First-principles data

When YAB (yttrium aluminium borate) is calculated with r²SCANh, the static εr is 10. As measured, YAl3(BO3)4 (R32) has a static permittivity of 11.7 (in the basal plane, 295 K, parallel-plate capacitor).